Calculated properties

Q: What does rVV10 give for monoclinic AsOF (space group #9)?
A: The atomic volume is 16.3 Å^3/atom.

Task: estimate the PBEsol result for orthorhombic VGe₂ (space group #70).
Answer: Debye temperature from elastic wave velocities 461.7 K

Q: What does LDA give for cubic NbO₂ (space group #225)?
A: The atomic volume is 10.1 Å^3/atom.
When NbO2 (I41/a) is measured, the volume is 11.71 Å³/atom (diffraction).

Task: estimate the PBEsol result for Lu3TlC (space group Pm-3m).
Answer: softest optical mode frequency at q = 0 (negative if unstable) 78.52 cm-1

Task: estimate the r2SCAN-L result for orthorhombic Ga₂AlSb₃ (space group #22) (remark: doubtful: it includes the strain energy of another functional's geometry).
Answer: E_form 0.07 eV per atom

Q: What does r2SCAN give for tetragonal Ti₃Fe₄Ga (space group #123) (remark: doubtful: two programs disagree under PBEsol)?
A: The 589 nm refractive index is 5.153, the extinction coefficient at 589 nm is 2.948 and the extinction coefficient at 193 nm is 2.407.

Task: estimate the r2SCAN result for stannite Cu₂CdGeTe₄ (uniaxial strain ε = -1% along [001]).
Answer: strain energy per atom 0.367 meV atom⁻¹ and uniaxial normal stress (compression negative) -0.365 GPa

Task: estimate the vdW-DF3-opt2 result for SrS3 (space group P-421m) (remark: without LO-TO splitting).
Answer: highest-frequency Γ mode without LO–TO splitting 430 cm-1

Task: estimate the r2SCAN result for monoclinic CdHgZn₂Te₄ (space group #6) ((001) biaxial strain, ε_∥ = +2.4%, ε_⊥ = 0).
Answer: orientationally averaged effective hole mass (harmonic average) 0.173 m₀ and average in-plane stress (tensile positive) 2.234 GPa

Q: What does revTPSS give for monoclinic AgNCO (space group #8) (remark: doubtful: it includes the strain energy of another functional's geometry)?
A: The E_form is -0.11 eV per atom.

Task: estimate the r2SCAN result for monoclinic AgAuGa₂Se₄ (space group #5).
Answer: a 8.424 Å, unit cell dimension b 11.12 Å, unit cell dimension c 5.957 Å, crystallographic density D_x 6.396 g/cm3 and mean nearest-neighbour (NN) spacing 2.477 Å

Q: What does r2SCAN give for orthorhombic ScNiO₃ (space group #62) (FM ordering)?
A: The maximum local spin moment is 0.920 μB.

Q: What does WC give for Nb5Se4 (space group I4/m) (+2% biaxial strain in the (110) plane)?
A: The D(E) averaged from about 0.2 eV below to about 0.2 eV above E_F is 0.568 states/eV per atom.

Q: What does HSE06 give for trigonal Gd₂CN₂O₂ (space group #164)?
A: The orientationally averaged effective hole mass (harmonic average) is 2.878 m₀ and the maximum local spin moment is 6.924 μB.

Task: estimate the optB88-vdW result for trigonal NbPtSTe₃ (space group #156).
Answer: D(E) averaged from about 0.2 eV below to about 0.2 eV above E_F 0.755 states/eV per atom

Task: estimate the r2SCAN result for CaTeO3 (space group P21/c).
Answer: calculated energy gap 3.90 eV

Q: What does HSE03 give for tetragonal VOF (space group #92)?
A: The maximum local spin moment is 1.640 μB.

Q: What does SevenNet-l3i5+D3(BJ) (machine-learned potential) give for rhombohedral CAl₄Cl₆O (space group #160) (remark: without LO-TO splitting)?
A: The highest-frequency Γ mode without LO–TO splitting is 2149 cm-1.

Task: estimate the r2SCAN result for trigonal Ru₆Co₄CuNi (space group #156).
Answer: a 2.643 Å, unit cell dimension c 24.68 Å, crystallographic density D_x 10.73 g/cm3 and mean nearest-neighbour (NN) spacing 2.523 Å

Task: estimate the EV93 result for rhombohedral ScSb₃Se₆ (space group #166) (+1% biaxial strain parallel to (0001)) (remark: doubtful).
Answer: calculated energy gap 0.20 eV

Q: What does r2SCAN give for KTlBr2 (space group R-3m)?
A: The C13 is 15.32 GPa, the C33 is 23.84 GPa, the C44 is 13.38 GPa, the polycrystalline Poisson's ratio ν (Hill average) is 0.313, the speed of sound (longitudinal, polycrystalline) is 2.475 km/s and the transverse elastic wave velocity in the polycrystal is 1.291 km/s.

Task: estimate the HSE06 result for tetragonal Pb₂HFBr₂ (space group #115).
Answer: CBM effective mass 0.37 m₀

Q: What does HSE06 give for tetragonal MgCuSTe (space group #123) (remark: doubtful: it includes the strain energy of another functional's geometry)?
A: The E_form is -0.59 eV per atom.

Task: estimate the PBEsol result for HfTaIr6 (space group Fm-3m).
Answer: E_form -0.76 eV per atom